Computed values

1T-titanium(IV) telluride (+1.5% uniaxial strain parallel to [11̄00]) was studied in rVV10, where its cell volume per atom equals 28.1 A^3/atom. As measured, unstrained TiTe2 (P-3m1) has a volume of 26.76 Å³/atom (diffraction). AgPt₂Y₂ (space group #71) was studied in BEEF-vdW (remark: doubtful: it relaxed to a cell whose proportions differ from the given one's by over 8%), where its cell volume per atom equals 22.0 A^3/atom. Mg2SnGeO6 (space group C2/m) was studied in rigid-ion Morse (force field), where its highest Gamma-point phonon wavenumber of the calculated cell equals 827.9 1/cm. Within PBEsol, NaAgBr6 (space group R-3) is found to have a formation energy per atom of -0.42 eV/atom. Within B3LYP, ZnSb2Se (space group R3m) is found to have a calculated E_g of 0.95 eV. MoPtRuW (space group #47) was studied in PBEsol, where its VRH Poisson's ratio equals 0.267, its longitudinal wave velocity of the polycrystalline aggregate equals 5.854 km s⁻¹, its S-wave velocity of the polycrystalline material equals 3.302 km s⁻¹ and its Debye temperature from elastic constants equals 446.9 K. Within B3PW91, K2AgSb (space group Cmcm) (-0.75% uniaxial strain along [100]) is found to have a cell volume per atom of 35.2 A^3/atom. Measurements on unstrained K2AgSb (C2221) find a volume of 33.97 Å³/atom (diffraction). Within r²SCAN+rVV10, niobium(IV) oxide (space group #194) is found to have a calculated E_g of 0.00 eV. As measured, NbO2 (I41/a) has a band gap of 0.88 eV. Within PBEsol, W6MoSn (space group Pm-3) is found to have a cell volume per atom of 16.2 A^3/atom. Within r²SCAN+rVV10, ordered PbMnS₁.₅Te₀.₅ (space group #6) (remark: not the ground state) is found to have a magnetization M of 1.25 μB per atom. F₆SnSr (space group #148) was studied in SOGGA11 (remark: doubtful), where its cell volume per atom equals 17.8 A^3/atom. BeHgMgSe₃ (space group #44) was studied in r²SCAN-L (remark: doubtful: it includes the strain energy of another functional's geometry), where its formation energy per atom equals -0.74 eV/atom. As₂Li₃Y (space group #164) was studied in PET-OMAD-S (machine-learned potential), where its incompressibility equals 54 GPa. Within PBEsol, Ba₄MgS₅ (space group #166) (at the lattice parameters of Ba₄MgSe₅) is found to have a calculated smallest direct gap of 2.278 eV. ordered W₀.₂Mo₀.₈ (space group #166) was studied in PBEsol (remark: without LO-TO splitting), where its ω_max(Γ) equals 247 1/cm. Within r²SCAN0, BGa₃P₃Sb (space group #38) is found to have a cell volume per atom of 19.5 A^3/atom. ClCs₂I₃Mg (space group #71) was studied in PET-MAD-S 1.6 (machine-learned potential) (remark: without LO-TO splitting), where its ω_max(Γ) equals 177 1/cm. Within MACE-MPA-0+D3(BJ) (machine-learned potential), K2NaTaO8 (space group I-42m) (remark: doubtful: it relaxed to a cell whose proportions differ from the given one's by over 8%) is found to have a C44 of 5.78 GPa, a VRH Poisson's ratio of 0.393, a longitudinal wave velocity of the polycrystalline aggregate of 3.641 km s⁻¹, a S-wave velocity of the polycrystalline material of 1.526 km s⁻¹ and a Debye temperature from elastic constants of 207.8 K. FrInO₂ (space group #122) (+1% uniaxial strain parallel to [100]) was studied in r²SCAN+D3(BJ)-ATM, where its calculated E_g equals 2.21 eV. Mg2NiAg (space group P4/mmm) was studied in r2SCAN, where its DOS within ~0.2 eV of E_F equals 0.451 states/eV per atom, its average Fermi velocity equals 6.463 10⁵ m/s, its intraband plasma frequency ω_p (isotropic average) equals 6.996 eV, its Drude ħω_p (ab-plane component) equals 6.855 eV, its unscreened plasma frequency along c equals 7.270 eV and its ρ_0λ averaged over transport directions equals 8.704 10⁻¹⁶ Ω m². Within r²SCAN+D3(BJ)-ATM, Na3TaSe4 (space group I-42m) is found to have a calculated E_g of 2.61 eV. Within v2-sregTM, Si4CGe3 (space group Amm2) (at 6 GPa) is found to have a calculated E_g of 0.00 eV. Within PET-OMat-S (machine-learned potential), IrNiW₂ (space group #25) (-1.5% uniaxial strain parallel to [100]) is found to have a cell volume per atom of 14.3 A^3/atom. Au3TaSSe3 (space group R3m) was studied in r2SCAN, where its electron effective mass m* equals 0.20 m₀. Within HSEsol, MnNb₂V (space group #225) is found to have a cell volume per atom of 14.3 A^3/atom. Within vdW-DF3-opt2, Tl3SO4F (space group P-43m) (on the lattice of Cs3SO4F) is found to have a calculated E_g of 2.19 eV. Within HSE06, Ga₂LaLu₂ (space group #139) is found to have a C33 of 137.1 GPa, a C44 of 38.98 GPa, a VRH Poisson's ratio of 0.242, a longitudinal wave velocity of the polycrystalline aggregate of 3.709 km s⁻¹, a S-wave velocity of the polycrystalline material of 2.165 km s⁻¹ and a Debye temperature from elastic constants of 239.5 K. ScTiAuGa (space group P4mm) was studied in LAK, where its formation energy per atom equals -0.49 eV/atom. NaLiSeO4 (space group I-4) was studied in LDA (remark: doubtful: it relaxed to a cell whose proportions differ from the given one's by over 8%), where its hole eff. mass (directional harmonic avg.) equals 5.115 m₀, its Hill-averaged shear modulus G_H equals 5.35 GPa, its polycrystalline Young's modulus (Hill) equals 15.28 GPa, its C11 equals 58.93 GPa and its C12 equals 42.03 GPa. Within HSE06, caesium auride oxide (space group #221) (remark: doubtful) is found to have a calculated smallest direct gap of 0.826 eV. ordered GaSb₀.₇₅P₀.₂₅ (space group #215) (-4.5% strain along [111], no Poisson relaxation) was studied in r2SCAN (remark: without LO-TO splitting), where its ω_max(Γ) equals 343 1/cm. Within PBEsol, AsGeNa (space group #160) (remark: doubtful) is found to have a ⟨ε_∞⟩ of 12.68, an average κ_L at 300 K of 4.247 W m⁻¹ K⁻¹, a basal-plane (⊥ c) lattice thermal conductivity at T = 300 K of 5.455 W m⁻¹ K⁻¹, an average κ_L at 300 K (isotopically pure) of 4.338 W m⁻¹ K⁻¹ and a direction-averaged n(0) of 3.561.